DFT results

Al3PSb2 [I-4m2]
functional: PBEsol
polycrystalline shear modulus in the Voigt-Reuss-Hill approximation: 32.49 GPa
modulus of elasticity (Hill average): 83.04 GPa
elastic stiffness coefficient c11: 113.2 GPa
elastic stiffness coefficient c12: 28.00 GPa
elastic stiffness coefficient c13: 47.14 GPa

B3 BeS
functional: PBEsol
polycrystalline shear modulus in the Voigt-Reuss-Hill approximation: 66.15 GPa
modulus of elasticity (Hill average): 161.8 GPa
elastic stiffness coefficient c11: 160.3 GPa
elastic stiffness coefficient c12: 65.70 GPa
elastic stiffness coefficient c44: 82.84 GPa

Zr3CN2 [P-3m1]
functional: PET-MAD-S 1.6 (machine-learned potential)
polycrystalline shear modulus in the Voigt-Reuss-Hill approximation: 148.3 GPa
modulus of elasticity (Hill average): 361.9 GPa
elastic stiffness coefficient c11: 407.5 GPa
elastic stiffness coefficient c12: 111.6 GPa
elastic stiffness coefficient c13: 131.1 GPa
elastic stiffness coefficient c33: 376.0 GPa

perovskite KZnF3 [Pm-3m]
functional: PBEsol
polycrystalline shear modulus in the Voigt-Reuss-Hill approximation: 36.64 GPa
modulus of elasticity (Hill average): 95.43 GPa
elastic stiffness coefficient c11: 138.0 GPa
elastic stiffness coefficient c12: 51.69 GPa
elastic stiffness coefficient c44: 32.83 GPa
Hill-averaged Poisson ratio: 0.302
observed: shear modulus 39.2 GPa (cubic perovskite, 295 K, Hill average of measured single-crystal elastic constants, ultrasonic pulse), C11 134.5 GPa, C12 52.7 GPa, C44 38.1 GPa, Poisson's ratio 0.289 (perovskite, 295 K, Hill average of measured single-crystal constants, ultrasonic pulse)

beta-brass (CuZn) [Pm-3m]
functional: PET-OMAD-S (machine-learned potential)
polycrystalline shear modulus in the Voigt-Reuss-Hill approximation: 31.09 GPa
modulus of elasticity (Hill average): 86.01 GPa
elastic stiffness coefficient c11: 125.8 GPa
elastic stiffness coefficient c12: 120.9 GPa
elastic stiffness coefficient c44: 92.28 GPa
Hill-averaged Poisson ratio: 0.383
observed: shear modulus 36.9 GPa (298 K, Hill average of single-crystal elastic constants, ultrasonic), C11 129 GPa, C12 109.7 GPa (single crystal), C44 82.3 GPa (0 K, ultrasonic pulse-echo down to 4.2 K), Poisson's ratio 0.356 (298 K, adiabatic, Hill average of single-crystal elastic constants, ultrasonic); CuZn (bcc): Young's modulus 98.067 GPa (polycrystal)

B3N2P [I-4m2]
functional: PBEsol
polycrystalline shear modulus in the Voigt-Reuss-Hill approximation: 253.9 GPa
modulus of elasticity (Hill average): 582.3 GPa
elastic stiffness coefficient c11: 615.1 GPa
elastic stiffness coefficient c12: 50.64 GPa
elastic stiffness coefficient c13: 143.5 GPa

Zr2HfN3 [P-3m1]
functional: MACE-MPA-0 (machine-learned potential)
polycrystalline shear modulus in the Voigt-Reuss-Hill approximation: 129.3 GPa
modulus of elasticity (Hill average): 332.5 GPa
elastic stiffness coefficient c11: 422.8 GPa
elastic stiffness coefficient c12: 163.7 GPa
elastic stiffness coefficient c13: 189.6 GPa
elastic stiffness coefficient c33: 396.4 GPa

alpha′-Ag3In [Pm-3m], at 2.5 GPa
functional: PET-OMAD-S (machine-learned potential)
polycrystalline shear modulus in the Voigt-Reuss-Hill approximation: 23.61 GPa
modulus of elasticity (Hill average): 65.79 GPa
elastic stiffness coefficient c11: 118.3 GPa
elastic stiffness coefficient c12: 94.60 GPa
elastic stiffness coefficient c44: 37.31 GPa
Hill-averaged Poisson ratio: 0.393
observed: Ag3In (alloy, P63/mmc) at ambient pressure: Young's modulus 82.3 GPa (303 K, nanoindentation)